DFT results

When Y2O2S (P-3m1) is measured, the band gap is 4.8 eV. DFT-HSE06 predicts that trigonal Y2O2S has a theoretical band gap of 4.16 eV. DFT-HSE06 predicts that Co2FeGe4 in C2/m has a theoretical band gap of 0.71 eV. DFT-r2SCAN gives BiLa2TlO7 in Imma a theoretical band gap of 0.97 eV. DFT-HSE06 predicts that CdCu2GeSeS3 in Cm has a theoretical band gap of 1.46 eV. DFT-r2SCAN predicts that BiGaRh2 in P4/nmm has a theoretical band gap of 0.00 eV. DFT-HSE06 predicts that TiYLaO5 in P21/m has a theoretical band gap of 5.14 eV. DFT-HSE06 predicts that SnMg7Ag2Te10 in P2 has a theoretical band gap of 1.09 eV. r²SCAN+rVV10 gives Ga4Au3Cs in P4/mmm a theoretical band gap of 0.00 eV. r²SCAN+D4 gives Sb5Te in C2/m a theoretical band gap of 0.00 eV. DFT-HSE06 gives Al4O9B2 in Cmc21 a theoretical band gap of 7.22 eV. DFT-r2SCAN gives Cd2GeSiP4 in I-4 a theoretical band gap of 1.62 eV. DFT-HSE06 predicts that In15PbO24 in P-1 has a theoretical band gap of 0.97 eV. DFT-HSE06 predicts that Fe5Mn3VMg6H30 in P1 has a theoretical band gap of 2.34 eV. DFT-HSE06 predicts that ordered Rb2Se0.5S2.5 in Pmc21 has a theoretical band gap of 2.23 eV. HSEsol predicts that Th2N2Te in I4/mmm has a theoretical band gap of 2.30 eV. DFT-HSE06 gives Ru8Ba3O24 in P2/m a theoretical band gap of 1.33 eV. evGW0 predicts that Ba2AsF in P21/c has a theoretical band gap of 2.51 eV. DFT-r2SCAN gives Ta10Mg21N30 in Cm a theoretical band gap of 0.00 eV. DFT-HSE06 gives Li2Cs3Te2 in I4/mmm a theoretical band gap of 0.00 eV. DFT-r2SCAN predicts that WSnNaRb4O3F9 in R3m has a theoretical band gap of 3.99 eV. DFT-HSE06 predicts that Ga2CuLiO4 in Pc has a theoretical band gap of 1.65 eV. DFT-HSE06 predicts that Zr15Pd2Mg31O64 in P1 has a theoretical band gap of 2.62 eV. DFT-HSE06 predicts that NaGdSi2N4 in Pca21 has a theoretical band gap of 4.34 eV. DFT-HSE06 gives ZnNa2SiO4 in Pc a theoretical band gap of 5.11 eV.